Simulation summary

With DFT-r2SCAN, we obtain for the (30-31) LaPd5 surface [P6/mmm, No. 191] a surface formation energy of 1.4 J m-2.
With DFT-r2SCAN, we obtain for the (101) ZnIn16Ge7Te32 surface [I-4, No. 82] a surface formation energy of 0.2 J m-2.
With DFT-r2SCAN, we obtain for the (311) RuIn2 surface [Fddd, No. 70] a surface formation energy of 1.1 J m-2.
With HSEsol, we obtain for Sr2ZnP2 [Cmc21] a calculated energy gap of 1.5 eV.
With DFT-r2SCAN, we obtain for Nb2BN [Cmcm, No. 63] an elongation of the equilibrium crystal habit of 1.01, an equilibrium crystal shape (ECS) flatness of 1.32, a percentage area of the main crystallographic form in the equilibrium habit of 52 %, a surface energy weighted by Wulff facet area fractions of 2.12 J m-2 and a nanoparticle formation energy (size 5 nm) of -0.856 eV per atom.
Calculations on C54 TiSi2 [Fddd, No. 70] with DFT-PBEsol yield a modulus of rigidity (G) of 121 GPa and a Young's modulus (Y) of 288 GPa. In experiments on TiSi2 (Fddd), the shear modulus is 115 GPa and the Young's modulus is 258.9 GPa (293 K).
With r2SCAN with spin-orbit coupling, we obtain for Mg2CdTe3 [Cc, No. 9] a r2SCAN Rashba fraction of the CBM spin texture of 0.00 % and a valence-band-edge valley splitting calculated with r²SCAN of 0.000 meV.
Calculations on the point defect Ru_Ga in InGaN2 [I-42d, No. 122] with a hydrogen-like model (on r2SCAN's band mass) (remark: a hydrogen-like estimate) yield a donor ionisation energy E_C − E_D calculated with HSE06 of 0.01 eV.
Calculations on CaGe4O9 [P321, No. 150] with DFT-HSE06 yield a calculated direct gap E_g^dir of 5.19 eV, a theoretical density of 4.57 g/cc and an E_hull (compound itself excluded from the hull) of 49 meV/atom. Measurements on CaGe4O9 (hexagonal) find a density of 4.61 g/cm³.
Calculations on NbV3O8 [Amm2, No. 38] with r2SCAN+U yield a modulus of rigidity (G) of 98 GPa and a Young's modulus (Y) of 253 GPa.
Calculations on Cu8Zn2Si [C2/m, No. 12] with DFT-r2SCAN yield a modulus of rigidity (G) of 50 GPa and a Young's modulus (Y) of 136 GPa.
With DFT-r2SCAN, we obtain for Ca2Pd6Sb [R-3m, No. 166] (NM calculation) an E_f of -0.7 eV per atom.
Calculations on the (100) surface of α-MnMoO4-type CrVO4 [C2/m] (on: anion) with r2SCAN+U yield an adsorption energy of atomic hydrogen on a surface anion of -0.31 eV.
Calculations on γ-GeTe [Pnma] with r2SCAN+rVV10 yield a modulus of rigidity (G) of 32 GPa and a Young's modulus (Y) of 70 GPa. Experiment gives GeTe (R3m) a shear modulus of 20 GPa (resonant ultrasound spectroscopy at room temperature) and a Young's modulus of 50.9 GPa (resonant ultrasound spectroscopy at room temperature).
Calculations on the (100) CaSiO3 surface [P21/c, No. 14] with DFT-r2SCAN yield an electron affinity χ from a semilocal functional of 1.14 eV and an ionisation energy I at the semilocal level of 6.85 eV.
Calculations on lorenzenite (Na2Ti2Si2O9) with r2SCAN+U yield a theoretical density of 3.44 g/cc and an E_hull (compound itself excluded from the hull) of -26 meV/atom. In the lab, Na2Ti2Si2O9 (Pbcn) shows a density of 3.43 g/cm³ (ramsayite, mineral specific gravity).